Computed values

titanium carbide (#187) was studied in r2SCAN (remark: doubtful: the cell is unstable against strain in DFT), where its second-order elastic constant C11 equals 382.0 GPa, its second-order elastic constant C12 equals 90.53 GPa, its second-order elastic constant C13 equals 161.9 GPa, its second-order elastic constant C33 equals 456.3 GPa and its second-order elastic constant C44 equals -86.05 GPa.

C16H14IN3S2 (P1) was studied in r2SCAN+rVV10, where its electron band mass equals 3.58 m0.

AgGaTe2 (I-42d) (+1% biaxial strain in the (001) plane) was studied in r2SCAN0, where its computed energy gap equals 1.99 eV. Experiment gives unstrained AgGaTe2 (I-42d) a band gap of 1.32 eV.

Within PBEsol, Ag3NbS3Se (R3m) is found to have a bulk modulus B0 of 29 GPa.

Ir4La2GeSi3 (#115) was studied in PET-OMat-S (machine-learned potential), where its modulus of rigidity (Hill average) equals 61.99 GPa, its isotropic Young's modulus in the Voigt–Reuss–Hill (VRH) scheme equals 164.5 GPa, its second-order elastic constant C11 equals 226.2 GPa, its second-order elastic constant C12 equals 121.2 GPa, its second-order elastic constant C13 equals 122.0 GPa and its second-order elastic constant C33 equals 242.8 GPa.

Within MS-B86bl, Pt2UGe2 (#129) (remark: doubtful: it includes the strain energy of another functional's geometry) is found to have a ΔEf of -0.54 eV/atom.

Within N12-SX, InFe7N2 (#123) is found to have a largest local spin magnetic moment μ_spin of 3.087 μB.

Within TASK, Pb2MgZnS4 (Pm) (on the lattice of Pb2MgZnSe4) (remark: doubtful: a control may not isolate what it is meant to, or may not be quite as described) is found to have an electron band mass of 0.65 m0.

Ge2MnTe4 (#166) ((0001)-plane biaxial strain: +0.5%) was studied in r2SCAN+rVV10, where its mean atomic volume equals 27.4 Å³ per atom.

silver antimony telluride (#65) was studied in SOGGA, where its density of states within about 0.2 eV of the Fermi energy equals 0.402 states/eV per atom, its average Fermi velocity equals 8.154 10⁵ m/s and its total-energy difference E − E_Amm2 equals 7.53 meV/atom.

Ce2STeH2 (#164) was studied in PBEsol, where its ΔEf equals -1.30 eV/atom.

Within HSE06, Ba4Se3 (#166) is found to have a computed energy gap of 0.00 eV.

Pt2Mo-type VNi2 (Immm) (+3.6% biaxial strain in the (001) plane, other dimensions held) was studied in optB86b-vdW, where its density of states within about 0.2 eV of the Fermi energy equals 0.977 states/eV per atom and its average Fermi velocity equals 3.181 10⁵ m/s.

Within vdW-DF-cx, LiRbTeBr4Cl2 (#5) is found to have a computed direct gap Eg,dir of 2.698 eV.

Within r2SCAN, SnInCu2 (#65) is found to have a unit-cell edge length a of 5.970 angstrom, a unit-cell parameter b of 7.842 angstrom, a cell parameter along the c axis of 3.019 angstrom, a mass density of 8.473 g/cm^3 and a ⟨dNN⟩ of 2.890 angstrom.

Within HSE06, Al8As3Sb5 (#160) (external pressure of 4 GPa) is found to have a mean atomic volume of 25.4 Å³ per atom.